Simulation summary

rutile GeO2 (No. 136), Se incorporated on the Ge sublattice, Se doping level: 6.25%; HSE06; theoretical largest energy gap near the Fermi level 2.949 eV; theoretical occupied-unoccupied gap 2.949 eV [experiment: undoped GeO2 (rutile, P42/mnm): band gap 4.68 eV (10 K, optical absorption)]
(100)-oriented NbZrN surface (No. 129), 8.2 Å thick film; r2SCAN; surface energy 2.41 J/m2
Pb4CaS5 (No. 71); LDA; average volume per atom 24.8 Å3/atom
BiAuCa (No. 166); vdW-DF3-opt1; density of electronic states g(E) within roughly 0.4 eV on either side of the Fermi level 0.213 states/eV per atom
Zn2MgP2, (11-20) slab, ~8 Å thick, indexed on the ordered crystal's axes; HISS+SOC; theoretical direct gap Eg,dir 1.972 eV
rock-salt NpN, neutral N vacancy, 32-site supercell, μ_N at the N-rich limit; OFR2 (remark: doubtful: it includes the strain energy of another functional's geometry); formation enthalpy 3.83 eV
(010)-oriented GaScY2N4 surface (No. 12), 4.9 Å thick film; r2SCAN; E_vac − EF 3.60 eV
(001)-oriented AgSr2 surface (No. 12), 15.0 Å thick film; PET-OMAD-S (machine-learned potential); surface energy 0.33 J/m2
TaHf2S3Se3 (No. 146), two-dimensional crystal, 2-layer; r2SCAN+D3(BJ) (remark: doubtful); E_vac − EF 5.01 eV
Mg8Sb3AsN2 (No. 38); r2SCAN; ρ 4.207 g cm⁻³; mean nearest-neighbour (NN) spacing 2.347 angstrom; lattice parameter along the a axis 6.031 angstrom; b-axis length 6.027 angstrom; unit-cell edge length c 14.39 angstrom; average distance d_avg from Sb to the 9 nearest atoms 3.029 angstrom
Cd3PI3 (No. 6), Si incorporated on the P sublattice, 1 out of 4; r2SCAN+D3(BJ) (remark: doubtful: it includes the strain energy of another functional's geometry); energy of substitution 2.26 eV
(100)-oriented Ru2ScP2 surface (No. 139), 7.9 Å thick film; HSE06; density of electronic states g(E) within roughly 0.2 eV on either side of the Fermi level 0.350 states/eV per atom
ZrY2N3 (No. 139), La incorporated on the Y sublattice, 1 out of 10; r2SCAN+SOC; density of electronic states g(E) within roughly 0.4 eV on either side of the Fermi level 0.191 states/eV per atom
Bi2Ir2TeS (No. 4); r2SCAN; formation energy -0.27 eV per atom
Ni6MgAs2P2 (No. 38); HSE06 (remark: doubtful: it includes the strain energy of another functional's geometry); formation energy referenced to the P-6m2 phases of MgNi6As4 and MgNi6P4 -3.095 meV/atom
famatinite Cu3SbS4 (I-42m), Zr substituting for Sb, 1 in 4; r2SCAN; lattice parameter along the a axis 5.367 angstrom; unit-cell edge length c 10.74 angstrom; average distance from the dopant site to its 4 nearest neighbors 2.434 angstrom; relative change in mean atomic volume -0.177 %
gasparite-(La) (LaAsO4), Ge incorporated on the As sublattice, 1 out of 4; BEEF-vdW (remark: doubtful: it includes the strain energy of another functional's geometry); energy of substitution 1.10 eV
(11-20)-oriented Zn2CdS2Se surface (No. 160), 3.9 Å thick film; HSE06; ionization potential (IP) 6.77 eV
Zr2S (No. 194), Hf incorporated on the Zr sublattice, 1 out of 16; HSE06; energy of substitution 0.10 eV
Co23B6 (Fm-3m); r2SCAN+rVV10 (remark: doubtful: it includes the strain energy of another functional's geometry); formation energy -0.11 eV per atom
spinel GeCu2O4 (I41/amd); SOGGA (remark: doubtful); theoretical largest energy gap near the Fermi level 0.437 eV
AlZnPd14 (No. 123), Ni incorporated on the Pd sublattice (site 1 of 5), 1 out of 28; PBEsol; density of electronic states g(E) within roughly 0.4 eV on either side of the Fermi level 1.176 states/eV per atom
Zn8PdZr3 (No. 8), neutral Zn vacancy (site 1 of 4), 36-atom host supercell; r2SCAN; mean outward relaxation of the nearest neighbours around the defect -0.080 angstrom; greatest distance moved by any host atom 0.100 angstrom
Ga6NiCo5, (010) slab, ~12 Å thick ({110} of the parent cubic lattice), outermost Co replaced by Fe; mBEEF (remark: doubtful); E_vac − EF 4.60 eV